| formula | symmetry | system | theory | remark | calculated VBM–CBM gap [eV] | experiment |
|---|---|---|---|---|---|---|
| rhombohedral perovskite CsGeBr3 | - | geometry: r2SCAN-rVV10 | an optimally tuned hybrid with spin-orbit coupling | - | 2.1 | - |
| γ-Ag2WO4 | Fd-3m | on the r2SCAN structure | r2SCANh | - | 3.0 | band gap = 3.21 eV (powder, diffuse reflectance) |
| Bi3(TeO6)(BO3) | P6_3 | - | r2SCANh | - | 4.0 | - |
| Cu2CoSnS4 | I-42m | - | PBE+D3 | D3 may have made this false | 0.1 | - |
| pyrite-type OsS2 | - | at the r²SCAN equilibrium geometry | TASK | - | 0.2 | optical gap = 2.0 eV (pyrite, polycrystal) |
| Ba(IO3)2·H2O | C2/c | - | rVV10 | - | 3.4 | - |
| Na7Co2O6 | C2/c | at the r²SCAN equilibrium geometry | DFT-HSE06 | - | 1.0 | - |
| MgAgAs-type ErPdSb | - | - | PBE0 | 4f levels left out | 1.0 | band gap = 0.28 eV (polycrystal, Arrhenius slope of high-temperature resistivity) |
| orthorhombic BaBr2 | - | geometry: r2SCAN-rVV10 | PBE0 | - | 6.1 | - |
| Tl3VS4 | I-43m | geometry: r2SCAN-rVV10 | B3LYP | - | 3.1 | optical gap = 1.8 eV (optical transmittance edge) |
| K3Cu3Th2S7 | Cmcm | - | r2SCAN, corrected for spin-orbit coupling | - | 1.6 | optical gap = 2.49 eV (at an unstated temperature, by optical spectroscopy) |
| chalcopyrite CuGaSe2 | - | - | HSEsol | - | 1.4 | band gap = 1.6 eV |
| OsSe2 | Pa-3 | - | vdW-DF3-opt2 | - | 0.0 | - |
| LiNO3 | R-3c | - | r2SCANh | - | 4.8 | - |
| D-type Er2S3 | - | - | AM05 | 4f levels left out | 1.3 | band gap = 2.58 eV (monoclinic, single crystal) |
| calomel (HgCl) | - | geometry: r2SCAN-rVV10 | G0W0 from r2SCAN | - | 4.0 | band gap = 3.5 eV |
| Ba2GdInSe5 | Cmc2_1 | - | r2SCAN+rVV10 | - | 1.6 | band gap = 2.24 eV (diffuse reflectance) |
| Nowotny–Juza LiZnN | - | at the r²SCAN equilibrium geometry | DFT-HSE06 | - | 1.9 | band gap = 1.98 eV (photoacoustic spectroscopy) |
| antifluorite K2S | - | - | r2SCANh | - | 3.3 | - |
| tetragonal TlInTe2 | - | - | PBE0 | - | 1.8 | band gap = 0.86 eV (indirect) |
| LiBaB9O15 | R-3c | at the r²SCAN equilibrium geometry | an optimally tuned hybrid with spin-orbit coupling | - | 9.6 | - |
| CdCl2 | R-3m | on the r2SCAN+rVV10 structure | B3LYP | it relaxed far from the starting structure | 5.1 | band gap = 6.4 eV (single crystal, near-normal-incidence reflectance) |
| BaAg2SnS4 | I222 | at the r²SCAN equilibrium geometry | an optimally tuned hybrid with spin-orbit coupling | - | 1.8 | band gap = 1.88 eV (orthorhombic, single crystal) |
| Sr2CdGe2OS6 | P-42_1m | at the r²SCAN equilibrium geometry | LC-ωPBE | - | 8.8 | band gap = 3.62 eV (tetragonal) |
| AgPd(IO3)3 | P-1 | at the r²SCAN equilibrium geometry | evGW0 | - | 4.0 | - |
| CsVO3 | Pbcm | - | PBE+D3 | - | 3.1 | band gap = 3.1 eV (powder, 295 K, diffuse reflectance) |
| rutile SnO2 | P42/mnm | - | DFT-HSE06 | - | 2.9 | band gap = 3.7 eV (rutile) |
| Ba2V2Te2O11 | P21/m | - | r2SCAN+D4 | - | 3.5 | - |
| tetragonal CsAuI3 perovskite | I4/mmm | on the r2SCAN+rVV10 structure | CAM-B3LYP | - | 2.7 | band gap = 1.31 eV |
| Tl4Nb2S11 | P-1 | geometry: r2SCAN-rVV10 | LC-ωPBE | - | 6.4 | - |
| cotunnite-type PbBr2 | - | geometry: r2SCAN-rVV10 | DFT-HSE06 | - | 4.1 | band gap = 4.1 eV (8 K, two-photon excitation spectroscopy) |
| Sr2SnSe5 | P2_12_12 | - | B3LYP | - | 2.1 | - |